Calculated properties

When IrPt2 [Immm] is calculated with MACE-MPA-0 (machine-learned potential), the volume is 15.1 Å3/atom.

We ran r2SCAN on a neutral Ru-site vacancy in RuIrCo [P3m1] (27-atom simulation cell) (remark: doubtful) and found that its net spin magnetization integrated over the cell is 17.98 μ_B.

When a (001)-oriented surface of TiO2 [Pnma] (thickness t = 4.5 Å) is calculated with r2SCAN, the surface energy is 0.85 J/m^2. As measured, TiO2 (rutile, P42/mnm) has a mean surface energy of 2.2 J/m² (anhydrous surface).

We ran HSE03 on a neutral O-site vacancy (next to 2 Hf and 1 Sn) in Hf2SnGeO8 [Immm] (36-atom simulation cell) and found that its calculated largest spacing between adjacent energy levels near the Fermi level is 2.693 eV and its calculated ε(lowest unoccupied) − ε(highest occupied) is 2.693 eV.

When the (100) surface of ZrAgZnC2 [I-4m2] (4.1 Å film) is calculated with revPBE (remark: doubtful: it includes the strain energy of another functional's geometry), the surface energy is 0.87 J/m^2.

When Mg2ZnHgSeTe3 [Aem2] is calculated with PBEsol+D3(BJ) (remark: doubtful: it includes the strain energy of another functional's geometry), the formation energy from the elements is -0.46 eV per atom.

We ran LDA on ordered Mg0.5Zn0.5O [I41/amd] (remark: doubtful: it includes the strain energy of another functional's geometry) and found that its formation energy from the elements is -2.43 eV per atom.

When a (11-20)-oriented surface of ordered AlP0.5Sb0.5 [R3m] (thickness t = 8.2 Å) is calculated with SCAN, the VBM depth below vacuum is 5.35 eV.

When a (10-11)-oriented surface of trigonal Te (thickness t = 17.9 Å) is calculated with PBE+D3(BJ), the work function is 5.15 eV. Experimentally, Te (P3121) has a work function of 4.95 eV.

When a substitutional Sn impurity at the Ga site in CuPt-ordered In0.5Ga0.5As (substitution level 1/7) is calculated with PBE (remark: doubtful: it includes the strain energy of another functional's geometry), the substitutional energy is 0.85 eV.

We ran PBE+D3(BJ) on a free-standing 2D crystal of HfTe2 [P-3m1] (2 ML) and found that its DOS within ~0.2 eV of EF is 0.271 states/eV per atom.

When a (001)-oriented surface of Nb (thickness t = 9.8 Å) is calculated with PBEsol, the average nearest-neighbor distance ⟨dNN⟩ is 2.759 Å, the slab thickness between the outermost nuclei is 7.848 Å and the shortest interatomic distance is 2.733 Å.

We ran PBE on a neutral Mg-site vacancy in wurtzite MgO (36-atom simulation cell) and found that its net spin magnetization integrated over the cell is 2 μ_B and its highest spin magnetic moment among all atomic sites is 0.324 μ_B.

When tetragonal Sr2MgMoO6 is calculated with PBEsol, the low-frequency dielectric constant is 24.2.

When a substitutional Au impurity at the Li site in LiAl [I41/amd] (-0.75% biaxial strain in the (001) plane, 1/16 doping) is calculated with r2SCAN, the DOS within ~0.4 eV of EF is 0.156 states/eV per atom.

When the (11-20) surface of NaBiF4 [R-3m] (4.1 Å film) is calculated with PBE, the surface energy is 0.21 J/m^2.

We ran PBEsol on a (010)-oriented surface of ordered SnS0.5Te0.5 [Cm] (thickness t = 8.5 Å) and found that its average nearest-neighbor distance ⟨dNN⟩ is 2.725 Å, its slab thickness between the outermost nuclei is 6.514 Å and its shortest interatomic distance is 2.635 Å.

We ran PBE on a neutral Si-site vacancy (site 1 of 2) in ordered Ge0.25Si0.75O2 [C2/m] (36-atom simulation cell) (remark: doubtful: the moment doesn't fit the electron count, so bands are partly filled on this k-mesh) and found that its net spin magnetization integrated over the cell is 3.326 μ_B and its highest spin magnetic moment among all atomic sites is 0.236 μ_B.

When Ba2AgSb [Fm-3m] is calculated with PBE0@PBE, the calculated smallest valence-to-conduction band gap at the same k-point is 1.334 eV.

We ran PBE on a free-standing 2D crystal of HfSn3S8 [C2/m] (layer count 1) (remark: doubtful: it includes the strain energy of another functional's geometry) and found that its formation energy from the elements is -0.60 eV per atom.

We ran PBEsol on a substitutional Al impurity at the Zn site (12-fold site) in Ag5Zn8 [I-43m] (substitution level 1/16) (remark: doubtful: the k-mesh, or the interpolation on it, may be too coarse) and found that its DOS within ~0.4 eV of EF is 0.166 states/eV per atom.

We ran EAM (force field) on TiNiCu [I4mm] (remark: doubtful: it relaxed to a cell whose proportions differ from the given one's by over 8%) and found that its volume is 13.5 Å3/atom.

We ran r2SCAN+D3(BJ) on Sb substituting for S (site 2 of 3) in TaWS3Se [P3m1] (1 in 12) and found that its cell length a is 3.302 Å, its average nearest-neighbor distance at the 3-coordinate dopant site is 2.753 Å and its volume change per atom is 1.580 %.

When the (11-20) surface of Hg [P63/mmc] (6.5 Å film) is calculated with PET-OMat-S (machine-learned potential), the surface energy is 0.06 J/m^2.